Simulation summary

## Pd5Pb7 [I4mm]
SevenNet-l3i5 (machine-learned potential) results
elastic constant C44: 9.72 GPa
Poisson's ratio νH in the Hill approximation: 0.416
longitudinal sound speed in the polycrystalline material: 2.824 km/s
polycrystalline transverse sound velocity: 1.073 km/s
Debye temperature (elastic): 125.8 K

## reidite (ZrSiO₄)
PET-OMAD-S (machine-learned potential) results
elastic constant C44: 91.39 GPa
maximum phonon frequency at Γ (simulation cell): 866.8 cm^-1
Poisson's ratio νH in the Hill approximation: 0.303
longitudinal sound speed in the polycrystalline material: 8.530 km/s
polycrystalline transverse sound velocity: 4.536 km/s
Debye temperature (elastic): 705.7 K
experiment: ZrSiO4 (metamict zircon): transverse speed of sound 4.086 km/s (298 K, metamict, Hill average of single-crystal constants, ultrasonic pulse); ZrSiO4 (phase not stated): Poisson's ratio 0.25 (298 K); ZrSiO4 (zircon, I41/amd): Debye temperature 725 K (from elastic constants set iii); ZrSiO4 (zircon, metamict): longitudinal speed of sound 8.308 km/s (single crystal, 298 K, metamict (radiation-damaged), Hill average from single-crystal elastic constants, ultrasonic pulse)

## hexagonal close-packed Os
PET-OMAD-S (machine-learned potential) results
elastic constant C44: 212.4 GPa
maximum phonon frequency at Γ (simulation cell): 224.9 cm^-1
Poisson's ratio νH in the Hill approximation: 0.243
longitudinal sound speed in the polycrystalline material: 5.552 km/s
polycrystalline transverse sound velocity: 3.235 km/s
Debye temperature (elastic): 444.6 K
experiment: C44 259.2 GPa (single crystal, 300 K), Poisson's ratio 0.25 (hcp), longitudinal speed of sound 5750 m/s (polycrystal, 293 K), transverse speed of sound 3340 m/s (hcp), Debye temperature 500 K (hexagonal)

## Fr₂AsOCl₅ [I4mm, tetragonal]
PET-MAD-S 1.6 (machine-learned potential) results
elastic constant C44: 10.11 GPa
maximum phonon frequency at Γ (simulation cell): 853.0 cm^-1
Poisson's ratio νH in the Hill approximation: 0.316
longitudinal sound speed in the polycrystalline material: 2.713 km/s
polycrystalline transverse sound velocity: 1.409 km/s
Debye temperature (elastic): 152.7 K

## SrGa₂B₂N [I4/mmm, tetragonal]
SevenNet-0 (machine-learned potential) results
elastic constant C44: 5.49 GPa
Poisson's ratio νH in the Hill approximation: 0.432

## Be₃Zn₂O₅ [R3m, rhombohedral]
MACE-MPA-0+D3(BJ) (machine-learned potential) results
elastic constant C44: 31.94 GPa
Poisson's ratio νH in the Hill approximation: 0.344
longitudinal sound speed in the polycrystalline material: 7.420 km/s
polycrystalline transverse sound velocity: 3.620 km/s
Debye temperature (elastic): 585.7 K

## Zr₄GaSi [I422, tetragonal]
MACE-MPA-0 (machine-learned potential) results
elastic constant C44: 76.71 GPa
Poisson's ratio νH in the Hill approximation: 0.268
longitudinal sound speed in the polycrystalline material: 5.365 km/s
polycrystalline transverse sound velocity: 3.020 km/s
Debye temperature (elastic): 369.8 K

## NbVSi [P4/nmm, tetragonal]
MACE-MPA-0 (machine-learned potential) results
elastic constant C44: 92.19 GPa
Poisson's ratio νH in the Hill approximation: 0.297